First-principles data

crystal & symmetry & case & theory & remark & result & measured \\
\hline
TiAlTa2C4 & P2/m, No. 10 & neutral antisite Ti on the Al sublattice, simulation box of 32 atoms & HSE06 & - & density of states within about 0.4 eV of the Fermi energy 0.189 states/eV per atom & - \\
MoO3-II & - & substitutional P on the Mo site, 12.5% P substitution & r2SCAN+rVV10 & - & calculated largest energy gap near the Fermi level 1.142 eV; calculated E_LUMO − E_HOMO 1.142 eV & undoped MoO3 (orthorhombic alpha-MoO3, Pnma): band gap 3.2 eV \\
Hf3RuPd2 & P4/mmm, No. 123 & (110)-oriented surface, 4.5 Å thin film & HSE06 & - & calculated band gap 0.0 eV & - \\
chalcopyrite AgGaSe2 & I-42d, No. 122 & substitutional Lu on the Ag site, site fraction 1/8 & r2SCAN & - & lattice parameter a 6.025 Å; lattice parameter c 11.34 Å; average nearest-neighbor distance at the 4-coordinate dopant site 2.688 Å; relative change in volume per atom 3.493 % & - \\
Ru2CoCu & P-6m2, No. 187 & (11-20)-oriented surface, 3.9 Å thin film & r2SCAN & - & net magnetization 1.0 Bohr magnetons per atom & - \\
Zr2Ni2GeSb & Fdd2, No. 43 & substitutional Ta on the Zr site, site fraction 1/8 & optB88-vdW & doubtful: it includes the strain energy of another functional's geometry & substitution energy 2.1 eV & - \\
In2Al5As5Sb2 & Cm, No. 8 & substitutional Sn on the In site (site 2 of 2), site fraction 1/6 & HSE06 & - & calculated largest energy gap near the Fermi level 0.749 eV; calculated E_LUMO − E_HOMO 0.000 eV & - \\
Ti5SiCN3 & Imm2, No. 44 & - & r2SCAN & - & calculated band gap 0.0 eV & - \\
UB2O6 & C2/c & sheet, 2 layers & HSE12s & - & calculated smallest direct gap 5.505 eV; orientationally averaged effective hole mass (harmonic average) 6.297 mₑ & - \\
YScAl4 & F-43m, No. 216 & substitutional Mg on the Sc site, site fraction 1/8 & r2SCAN & - & lattice parameter a 7.717 Å; average nearest-neighbor distance at the 16-coordinate dopant site 3.252 Å; relative change in volume per atom 0.104 % & - \\
zinc blende InAs & F-43m, No. 216 & neutral interstitial H, As-rich case, periodic cell with 32 atoms & LDA & doubtful: it includes the strain energy of another functional's geometry & formation energy E_f 0.8 eV & - \\
SnGe7 & P-4m2, No. 115 & neutral vacant Ge site (site 2 of 4), simulation box of 32 atoms & LDA & - & calculated E_LUMO − E_HOMO 0.000 eV & - \\
Fr2VOF5 & I4mm, No. 107 & (100)-oriented surface, 6.3 Å thin film & HSE06 & - & calculated band gap 5.0 eV & - \\
Pb8S4Te3Se & - & atomically thin sheet & HSE06@PBE & - & calculated band gap 1.6 eV & - \\
Ni3Cu7 & C2/m, No. 12 & (110)-oriented surface, 10.2 Å thin film & r2SCAN & - & average nearest-neighbor distance 2.449 Å; distance between the top and bottom atomic planes of the slab 9.338 Å; shortest interatomic distance d_min 2.415 Å & - \\
double perovskite Sr2YSbO6 & - & substitutional S on the O site (site 3 of 3), site fraction 1/24 & HSE06 & - & calculated largest energy gap near the Fermi level 5.121 eV; calculated E_LUMO − E_HOMO 5.121 eV & - \\
delafossite AgInO2 & R-3m, No. 166 & - & r2SCAN & - & average volume per atom 15 Å³/atom & volume 14.63 Å³/atom (diffraction) \\
Zr3Mn2Zn & P4/mmm & (110) surface, 4.5 Å film & WC & doubtful: it includes the strain energy of another functional's geometry & surface energy 2.0 J/m² & - \\
Ca2Nb2O7 & C2/m, No. 12 & substitutional Bi on the Ca site, site fraction 1/6 & r2SCAN & doubtful: the result may have an error that comes from the set-up or the analysis & highest spin moment of any atom 0.180 μB & - \\
MoSi2 & Pnma & (001) surface, 8.4 Å film & LDA & - & calculated band gap 0.0 eV & - \\
ZrSnS3Se & Imm2, No. 44 & neutral antisite S on the Se sublattice, 24-atom cell, chemical potentials of the pure elements & AM05 & doubtful: it includes the strain energy of another functional's geometry & formation energy E_f -0.3 eV & - \\
V6Mo2Mn & C2/m, No. 12 & (010)-oriented surface, 4.3 Å thin film & WC & doubtful: it includes the strain energy of another functional's geometry & surface energy 3.1 J/m² & - \\
ZrNi2Al5 & C2/m, No. 12 & substitutional Hf on the Zr site, site fraction 1/4 & vdW-DF & doubtful & density of states within about 0.4 eV of the Fermi energy 0.301 states/eV per atom & - \\
Mg3Y3Pt2Al & P31m, No. 157 & substitutional Hf on the Y site, site fraction 1/9 & r2SCAN & - & lattice parameter a 7.613 Å; lattice parameter c 3.897 Å; average nearest-neighbor distance at the 11-coordinate dopant site 3.096 Å; relative change in volume per atom -1.617 % & - \\
wurtzite MgSe & - & substitutional Cl on the Se site, site fraction 1/18 & MACE-MPA-0 (machine-learned potential) & - & substitution energy 0.0 eV & - \\
chalcopyrite AgInTe2 & - & substitutional Be on the In site, site fraction 1/8 & PBEsol & doubtful & substitution energy 0.5 eV & - \\
Y2NiAl4Si2 & I4/mmm, No. 139 & - & vdW-DF-C09 & - & density of states within about 0.4 eV of the Fermi energy 0.330 states/eV per atom & - \\
CmPd3 & Pm-3m & (111) surface, 9.4 Å film & LDA & not the ground state & net magnetization 1.8 Bohr magnetons per atom & - \\
RbICl & P-1, No. 2 & - & r2SCAN+D3(BJ)-ATM & - & calculated largest energy gap near the Fermi level 2.195 eV; calculated E_LUMO − E_HOMO 2.195 eV & - \\
Mg7In4Sn & P-3m1 & neutral Mg vacancy (site 4 of 4), 48-atom cell & HSEsol & - & density of states within about 0.4 eV of the Fermi energy 0.321 states/eV per atom & - \\
WMo2Se3Te3 & - & neutral Te-on-Se antisite (next to 3 Mo) in a sheet, 27-atom cell & mTASK & doubtful & electron affinity (EA) 3.2 eV & - \\
YRh2Sn & P63/mmc & (10-10) surface, 3.8 Å film & PBEsol & - & density of states within about 0.2 eV of the Fermi energy 0.816 states/eV per atom & - \\